Computed values

Task: estimate the GGA-PBEsol result for hcp Al in P63/mmc (+1.5% shear strain between [1-100] and [11-20]) (remark: without LO-TO splitting).
Answer: top optical phonon 319 cm-1

Q: What does r2SCAN+rVV10 give for WVS4 in P-6m2?
A: The density of states within about 0.2 eV of the Fermi level is 0.123 states/eV per atom, the spin polarisation near the Fermi level is -55.81 % and the largest spin moment on one atom is 1.001 μB.

Task: estimate the optB88-vdW result for Sn3S5Se in P3m1.
Answer: mean electron mass 0.36 m_e

Q: What does GGA-PBEsol give for NbW2ReS8 in Pmm2?
A: The calculated smallest direct gap is 1.299 eV.

Q: What does GGA-PBE give for Ba4HfZrTi2O12 in Amm2 (-1% biaxial strain in the (100) plane)?
A: The longest distance from Zr to its first shell of neighbours is 2.148 Å and the strain normal to the (100) plane is 0.630 %.

Task: estimate the r2SCAN+D3(BJ) result for Al2GaP3 in Cc (-1.5% biaxial strain in the (001) plane).
Answer: volume 19.9 Å³/atom

Task: estimate the CHGNet 0.3.0 (machine-learned potential) result for theta-TaN (remark: without LO-TO splitting).
Answer: top optical phonon 536 cm-1

Task: estimate the GGA-PBEsol result for GaAlNAs in P3m1 (+1% biaxial strain in the (0001) plane).
Answer: lowest optical phonon at the zone centre (negative if imaginary) 83.05 cm⁻¹

Task: estimate the GGA-PBEsol result for θ-Al2O3 in C2/m (-3% biaxial strain in the (001) plane).
Answer: mean electron mass 0.40 m_e

Q: What does revPBE+D3 give for MgBr2 in R-3m?
A: The volume is 26.9 Å³/atom.

Task: estimate the SevenNet-l3i5 (machine-learned potential) result for Sr2RuO2S2 in Imm2.
Answer: energy of formation -1.51 eV/atom

Task: estimate the GGA-PBEsol result for NaCuO in I4/mmm.
Answer: volume 14.9 Å³/atom
Measurements on NaCuO (I4/mmm) find a volume of 15.27 Å³/atom (diffraction).

Task: estimate the GGA-PBE result for rock-salt HfN (-1% uniaxial strain along [001]).
Answer: lowest optical phonon at the zone centre (negative if imaginary) 482.9 cm⁻¹

Task: estimate the GW (G0W0@PBE) result for Ti3SiO8 in P2/m.
Answer: calculated smallest direct gap 3.168 eV

Task: estimate the PBE+D3(BJ) result for Si5GeN8 in Cc.
Answer: hole mass (harmonic mean over directions) 1.460 m_e

Q: What does SevenNet-l3i5 (machine-learned potential) give for Ni4AuAgSn4 in Pm (remark: without LO-TO splitting)?
A: The top optical phonon is 218 cm-1.

Task: estimate the GGA-PBEsol result for SrRuO3 in Imma.
Answer: longest distance from Sr to its first shell of neighbours 2.553 Å

Task: estimate the PBE+D3(BJ) result for NaHHf2O5 in Cm (remark: doubtful).
Answer: hole mass (harmonic mean over directions) 1.556 m_e

Q: What does WC give for LuInGa2O6 in P-3m1?
A: The calculated smallest direct gap is 1.772 eV.

Task: estimate the PET-OMat-S (machine-learned potential) result for ordered Hg0.5Zn0.5Te in P-4m2 (-1.5% uniaxial strain along [001]).
Answer: volume 32.9 Å³/atom

Q: What does GW (G0W0@PBE) give for perovskite KMgF3 in Pm-3m?
A: The calculated smallest direct gap is 11.69 eV.

Task: estimate the GGA-PBEsol result for SbRuO3 in P4mm.
Answer: density of states within about 0.2 eV of the Fermi level 0.433 states/eV per atom

Q: What does r²SCAN give for ThCr2Si2-type KNi2Se2?
A: The volume is 20.0 Å³/atom.
In experiments on KNi2Se2 (I4/mmm), the volume is 20.49 Å³/atom (diffraction).

Q: What does GGA-PBE give for H4MnO2BrCl in Cm?
A: The energy of formation is -1.02 eV/atom.

Task: estimate the GGA-PBE result for CuIn in P-3m1 (remark: doubtful).
Answer: mean Fermi velocity 9.318 10⁵ m/s

Task: estimate the CHGNet 0.3.0 (machine-learned potential) result for Na3As-type Li3P (+3% biaxial strain in the (0001) plane, other dimensions held) (remark: without LO-TO splitting).
Answer: top optical phonon 456 cm-1

Task: estimate the SCAN result for ordered W0.5Mo0.5O3 in P4/mmm.
Answer: calculated band gap 0.16 eV

Q: What does PET-MAD-S 1.6 (machine-learned potential) give for Ba2SnTiO6 in P4/mmm (-1% biaxial strain in the (001) plane)?
A: The energy relative to the unstrained cell is 2.843 meV/atom and the mean in-plane stress, positive in tension is -3.438 GPa.

Q: What does MACE-MPA-0 (machine-learned potential) give for HfMoN2 in P-3m1?
A: The bulk modulus is 260 GPa.

Task: estimate the GGA-PBEsol result for NaAlTe2 in I4/mcm (+1.5% uniaxial strain along [100]).
Answer: volume 27.9 Å³/atom

Task: estimate the GFN1-xTB (tight binding) result for GeSi2N4 in Pm (-2.4% biaxial strain in the (100) plane).
Answer: volume 11.5 Å³/atom

Q: What does GGA-PBE give for RuNi2Co3 in P3m1?
A: The net moment is 0.92 μB/atom.